With PBEsol, we obtain for Mn2IrO4 (space group P2/m) a bulk modulus B0 of 148 GPa. Calculations on Li3BiO4 (space group I-43m) with PBEsol yield a bulk modulus B0 of 86 GPa. With HSE06, we obtain for Ni4BSi (space group P4/mmm) a bulk modulus B0 of 213 GPa. With EAM (force field), we obtain for Co3Cu5 (space group P4/mmm) a bulk modulus B0 of 132 GPa. Calculations on Mg2Y3Tl (space group P-3m1) with PBEsol yield a bulk modulus B0 of 52 GPa. With SG4, we obtain for CaLaPTe (space group R3m) a bulk modulus B0 of 55 GPa. Calculations on ZrAg3 (space group Pm-3m) (same cell size and shape as VAg3) with r²SCAN yield a bulk modulus B0 of 166 GPa. With HSE06, we obtain for ZrAgAl (space group P-62m) a bulk modulus B0 of 119 GPa. Calculations on Sr4AsBr5 (space group C2/m) with PET-MAD-S 1.6 (machine-learned potential) yield a bulk modulus B0 of 19 GPa. With PBEsol, we obtain for Pt2AuTe6 (space group P-31m) a bulk modulus B0 of 72 GPa. Calculations on ScPt2Ag (space group P4/mmm) with PET-MAD-S 1.6 (machine-learned potential) yield a bulk modulus B0 of 153 GPa. With PET-OMat-S (machine-learned potential), we obtain for Ta2Mo2AgCu3 (space group P4mm) a bulk modulus B0 of 160 GPa. Calculations on Sr3Al (space group P4/mmm) with PET-OMat-S (machine-learned potential) yield a bulk modulus B0 of 16 GPa. With r²SCAN, we obtain for Ta5Al (space group C2/m) a bulk modulus B0 of 188 GPa. With PET-OMat-S (machine-learned potential), we obtain for Hf2V (space group C2/m) (remark: doubtful: the cell is unstable against strain in DFT) a bulk modulus B0 of 104 GPa. With MACE-MPA-0 (machine-learned potential), we obtain for Be2Ge2PSbAs2 (space group P1) (P1-ordered, unlike-pair fraction 58%) a bulk modulus B0 of 69 GPa. Calculations on Au2Se (space group Cmcm) with PBEsol yield a bulk modulus B0 of 47 GPa. Calculations on In3GaP4O16 (space group C2) with PET-OMat-S (machine-learned potential) yield a bulk modulus B0 of 167 GPa. With PET-OMat-S (machine-learned potential), we obtain for MoV3O8 (space group P2/m) (remark: doubtful: it relaxed to a cell whose proportions differ from the given one's by over 8%) a bulk modulus B0 of 212 GPa. Calculations on Ag2CdGeS2Se2 (space group Fmm2) with MACE-MPA-0+D3(BJ) (machine-learned potential) yield a bulk modulus B0 of 55 GPa. With SevenNet-l3i5 (machine-learned potential), we obtain for Sc3Hf2TaIr6 (space group Cmmm) a bulk modulus B0 of 166 GPa. In experiments on NbN (hexagonal epsilon-NbN, P63/mmc), the bulk modulus is 373.3 GPa (ceramic, 300 K, ultrasonic interferometry). Calculations on NbN (niobium mononitride) (space group I41md) with PBEsol yield a bulk modulus B0 of 339 GPa. Calculations on CoMn2NbO6 (space group P1) with r²SCAN yield a bulk modulus B0 of 158 GPa. Calculations on B5P2As2Sb (space group R3m) with PET-OMAD-S (machine-learned potential) yield a bulk modulus B0 of 136 GPa. Calculations on CoNi5 (space group P4/mmm) with PBEsol yield a bulk modulus B0 of 234 GPa. Calculations on FeO4 (space group I-42m) with r2SCAN+D3(BJ) yield a bulk modulus B0 of 17 GPa. With PET-OMat-S (machine-learned potential), we obtain for Cr6IrRh (space group Pm-3) a bulk modulus B0 of 227 GPa. Calculations on Zn2Ga2S2Se3 (space group P-3m1) with rev-vdW-DF2 yield a bulk modulus B0 of 42 GPa. With PBEsol, we obtain for Nb3VPt8 (space group Immm) a bulk modulus B0 of 262 GPa. Calculations on SrCd2P2 (space group P-3m1) with r²SCAN yield a bulk modulus B0 of 60 GPa. With MACE-MPA-0 (machine-learned potential), we obtain for MnAlSi (space group Pnma) a bulk modulus B0 of 164 GPa. Calculations on FePtBi6 (space group C2/m) with PET-OMat-S (machine-learned potential) yield a bulk modulus B0 of 50 GPa.